DFT results

Q: What does r²SCAN+D3(BJ) give for C14H8Fe2N6O4S4 (P-1) (at 2 GPa) (remark: doubtful)?
A: The hole eff. mass (directional harmonic avg.) is 2.672 mₑ.

Q: What does GGA-PBEsol give for TiSiC2 (#160) (R3m atomic arrangement with 50% mixed pairs)?
A: The calculated bandgap is 1.2 eV.

Task: estimate the GGA-PBEsol result for ScTi4In5 (P4/mmm) (remark: doubtful).
Answer: N(E) within ~0.2 eV of EF 0.794 states/eV per atom

Q: What does PBEsol+SOC give for IrPd2 (#139) (under an applied pressure of 4 GPa)?
A: The calculated bandgap is 0.0 eV.

Q: What does HSE give for CaAuP (#187)?
A: The N(E) within ~0.2 eV of EF is 0.151 states/eV per atom.

Task: estimate the vdW-DF2 result for ZrGaSn2 (#139).
Answer: N(E) within ~0.2 eV of EF 0.653 states/eV per atom and average electron speed at the Fermi level 4.602 10⁵ m/s

Q: What does r²SCAN give for SrW2O6 (#162)?
A: The R at 589 nm is 5.855 %, the index of refraction at 589 nm is 1.638, the Im(ñ) at 589 nm is 0.008, the index of refraction at 193 nm is 1.637 and the Im(ñ) at 193 nm is 0.972.

Task: estimate the HSE result for ScAuSn (#62).
Answer: calculated bandgap 0.0 eV

Q: What does PET-OMat-S (machine-learned potential) give for LaIrGa5 (#123)?
A: The volume per atom is 20 Å³ per atom.

Task: estimate the SevenNet-0 (machine-learned potential) result for CaPAsO6 (P312) (remark: without LO-TO splitting).
Answer: maximum zone-center phonon frequency (no LO-TO splitting) 792 1/cm

Task: estimate the HSE result for Ce2Ir3PdSi4 (#115) (under an applied pressure of 7.5 GPa).
Answer: calculated bandgap 0.0 eV

Task: estimate the SevenNet-l3i5 (machine-learned potential) result for tetragonal scheelite BiVO4 ((001) in-plane biaxial strain of -0.8%).
Answer: volume per atom 13 Å³ per atom
In experiments on unstrained BiVO4 (Pbcn), the volume is 13.44 Å³/atom (diffraction).

Task: estimate the r²SCAN result for AuAg (R-3m).
Answer: ΔEf -0.1 eV/atom
In experiments on Ag0.5Au0.5 (alloy, Fm-3m), the formation enthalpy is -0.95 kcal/mol (solid solution).

Q: What does GGA-PBEsol give for BeAg2SnS4 (#121) (remark: doubtful: the gap is so narrow that the bands may be inverted)?
A: The conduction-band effective mass is 0.09 mₑ.

Task: estimate the r²SCAN-L result for Ir7Fe2 (#162) (remark: not the ground state).
Answer: magnetic moment 0.6 μ_B/atom

Q: What does PET-OMAD-S (machine-learned potential) give for ordered TlBr0.8I0.2 (#12) ((001) in-plane biaxial strain of +1.5%)?
A: The volume per atom is 36 Å³ per atom.